Computed values

Nb3AsP2 [No. 9] by DFT-PBEsol -> lowest optical phonon at the zone centre (negative if imaginary) 133.6 cm⁻¹
CuZr [No. 8], (100) biaxial strain, ε = +1% by EAM (force field) (remark: doubtful: it relaxed to a cell whose proportions differ from the given one's by over 8%) -> volume 18.4 Å³/atom
Hg6Si2O7 [No. 12], (010) biaxial strain, ε = -1% by DFT-PBEsol -> calculated smallest direct gap 1.767 eV
Hf2ZrTiO8 [No. 65], (010) biaxial strain, ε = -1.2% by DFT-PBEsol -> lattice constant a 6.656 Å, lattice constant b 6.774 Å, lattice constant c 6.228 Å, density 7.382 g/cm³, mean distance to the nearest neighbour 2.003 Å, shortest distance from Zr to its first shell of neighbours 2.074 Å
Ga3PAs2 [No. 8], uniaxially strained by -1% along [010] by GFN1-xTB (tight binding) -> lowest optical phonon at the zone centre (negative if imaginary) 54.17 cm⁻¹
HfWO5 [No. 5], (100) biaxial strain, ε = +2.4% by DFT-r2SCAN -> longest distance from W to its first shell of neighbours 2.118 Å, strain normal to the (100) plane -1.093 %
Ga2AlPAs2 [No. 5], (001) biaxial strain, ε = +1.5% by DFT-PBEsol -> longest distance from As to its first shell of neighbours 2.467 Å, strain normal to the (001) plane -1.430 %
GeTi3O8 [No. 149] by DFT-PBEsol -> mean electron effective mass 1.48 m_e
vacancy-ordered double perovskite K2TiCl6, uniaxially strained by +0.8% along [110] by PET-OMAD-S (machine-learned potential) -> volume 25.7 Å³/atom; vs measured: unstrained K2TiCl6 (Fm-3m): volume = 26.08 Å³/atom (diffraction)
GeSb2Te4, sheet, in-plane strain: +0.75%, biaxial by PET-OMAD-S (machine-learned potential) -> energy relative to the unstrained cell 0.608 meV/atom, mean in-plane stress, positive in tension 0.586 N/m
AgAlO2 [No. 194], (0001) biaxial strain, ε = +1.5% by DFT-PBEsol -> strain normal to the (0001) plane -0.445 %
LiAgTaNbO6 [No. 146] by DFT-PBE (remark: doubtful: it includes the strain energy of another functional's geometry) -> formation energy -2.29 eV/atom
CdTiCl6, sheet, in-plane strain: +2.4%, biaxial by DFT-PBE -> lowest optical phonon at the zone centre (negative if imaginary) 36.98 cm⁻¹
In3Ga2AlP6 [No. 8], [100] axis strained by +2%, remaining dimensions unchanged by DFT-PBEsol -> mean electron effective mass 0.09 m_e
hexagonal Na3Sb [No. 194] by PET-OMAD-S (machine-learned potential) -> elastic constant C44 8.94 GPa, Poisson's ratio (Hill average) 0.231, longitudinal speed of sound in a polycrystal 3.651 km/s, transverse speed of sound in a polycrystal 2.159 km/s, elastic Debye temperature 232.0 K
RbLaSi2O6 [No. 123] by DFT-PBE -> mean electron effective mass 0.32 m_e